Calculated properties

We ran r2SCAN on Pb₂HfZrO₆ (space group #44) and found that its formation energy from the elements is -2.81 eV per atom.
We ran PBE on a sheet of VSnS2Se2 and found that its magnetic moment per atom is 0.15 Bohr magnetons per atom.
When honeycomb Na₂IrO₃ is calculated with PBEsol, the DOS near EF (about ±0.4 eV) is 0.471 states/eV per atom, the spin polarization near EF is -43.55 % and the maximum site-projected spin moment is 0.457 μB. When it is measured, the ordered moment is 0.22 μB (single crystal, for Ir, single-crystal neutron diffraction).
We ran r2SCAN on SnGeSi₂O₈ (space group #5) and found that its formation energy from the elements is -2.29 eV per atom.
When the (010) surface of HfTiSi2 (space group Pmc21) (10.2 Å film) is calculated with PBEsol, the electron work function is 3.98 eV.
We ran rev-vdW-DF2 on a two-dimensional crystal of HfSnS₂Se₂ (space group #10) (1 layer) and found that its DOS near EF (about ±0.2 eV) is 0.201 states/eV per atom.
We ran PBEsol on YInGaAlN₄ (space group #8) and found that its average distance from In to its 4 nearest neighbors is 2.137 Å and its average distance from Y to its 4 nearest neighbors is 2.182 Å.
When the (10-10) surface of SiC (space group P63/mmc) (7.4 Å film) is calculated with LDA, the surface energy σ is 3.61 J m-2. In experiments on SiC (hexagonal, P63mc), the mean surface energy is 3 J/m².
When the point defect Hᵢ× in Ge₂SiC (space group #31) (32-atom cell) is calculated with LDA, the DOS near EF (about ±0.4 eV) is 0.251 states/eV per atom.
We ran PBE on a (100)-oriented ZrO₂ surface (space group #137) (8.9 Å film) and found that its ionisation energy is 5.02 eV.
We ran r2SCAN on SnSi₂Ge₃N₈ (space group #6) and found that its average distance from Ge to its 4 nearest neighbors is 1.849 Å and its average distance from Si to its 4 nearest neighbors is 1.753 Å.
When a (111)-oriented Fe surface (space group #225) (13.8 Å film) is calculated with PBEsol (remark: doubtful), the DOS near EF (about ±0.2 eV) is 1.840 states/eV per atom.
When the (11-20) surface of wurtzite InN (space group P63mc) (3.6 Å film) is calculated with PBE, the electron affinity χ is 4.38 eV. Experiment gives InN (P63mc) an electron affinity of 5.8 eV (approximate value).
When RbReN₂F₂ (space group #15) is calculated with PBEsol (remark: doubtful), the hole conductivity effective mass (directional harmonic mean) is 0.526 mₑ.
We ran PBE+D2 on the (0001) surface of 4H-Ag (space group P63/mmc) (4.7 Å film) (remark: doubtful: it includes the strain energy of another functional's geometry) and found that its surface energy σ is 1.30 J m-2. In the lab, Ag (Fm-3m) shows a mean surface energy of 1.14 J/m² (crystal-vapour).
When molysite (FeCl₃) (space group #148) is calculated with rev-vdW-DF2 (remark: not the ground state), the maximum site-projected spin moment is 3.838 μB. Experiment gives it an ordered moment of 4.3 μB (for Fe, 4.2 K, neutron diffraction).
When the point defect As_{S} in MnS (space group #166) (1 in 14) is calculated with PBE, the lattice parameter a is 3.644 Å, the c is 8.811 Å, the mean distance between the dopant and its 6 nearest neighbours is 2.572 Å and the relative change in volume per atom is 0.042 %.
We ran PBEsol on a (010)-oriented Ta₄WC₅ surface (space group #71) (4.4 Å film) and found that its surface energy σ is 1.87 J m-2.
We ran PBE on La3Te2S (space group I4/mmm) (remark: doubtful: it includes the strain energy of another functional's geometry) and found that its excess enthalpy over a mechanical mixture of Fm-3m LaTe and Fm-3m LaS is 57.10 meV/atom.
We ran SevenNet-l3i5 (machine-learned potential) on the point defect Sn_{P} in InAlPSb (space group #160) (1 in 7) and found that its ΔE_sub is 0.81 eV.
When In₄Al₄AsP₃Bi₄ (space group #44) is calculated with PBEsol, the formation energy from the elements is -0.06 eV per atom.
When the point defect Al_{Si} in CoNiSi₄ (space group #123) (under -1% of biaxial strain in the (001) plane, 1 in 16) is calculated with PBEsol, the lattice parameter a is 3.733 Å, the c is 5.435 Å, the mean distance between the dopant and its 4 nearest neighbours is 2.353 Å and the relative change in volume per atom is 0.673 %.
When SnSiC₂ (space group #115) is calculated with revPBE, the volume per atom is 13.4 Å^3/atom.
We ran HSE06@PBE on MoO₂Br₂ (space group #9) and found that its calculated bandgap is 2.31 eV.